DFT results

At the rVV10 level, C5H12Se4 (space group I-4) (remark: doubtful) shows an electron effective mass of 0.49 electron masses.

According to r²SCAN, InFeRh4Al2 (space group P4/mmm) (remark: not the ground state) has a bulk modulus of 202 GPa.

At the PET-MAD-S 1.6 (machine-learned potential) level, rock-salt YSb (space group Fm-3m) shows a longitudinal speed of sound in a polycrystal of 4.260 km/s, a transverse speed of sound in a polycrystal of 2.475 km/s and an elastic Debye temperature of 263.6 K.

At the HSE06 level, Li7Nb12N24 (space group P-1) shows a volume of 12 Å³ per atom.

According to MEAM (force field), Mn14CrCo (space group P4/mmm) has a volume of 12 Å³ per atom.

At the r²SCAN level, Ru5Co2Ni5 (space group C2/m) shows a density of states within about 0.4 eV of the Fermi level of 1.169 states/eV per atom, a spin polarisation near the Fermi level of -6.00 % and a largest spin moment on one atom of 1.869 μB.

As measured, C6H15N3O7 (P21) at ambient pressure has a volume of 8.83 Å³/atom (293 K, diffraction). At the HSE06+D3(BJ) level, C6H15N3O7 (space group P2_1) (pressure: 1.5 GPa) shows a volume of 8 Å³ per atom.

According to PET-MAD-S 1.6 (machine-learned potential), TaV7 (space group I4/mmm) (pressure: 12 GPa) has a volume of 13 Å³ per atom.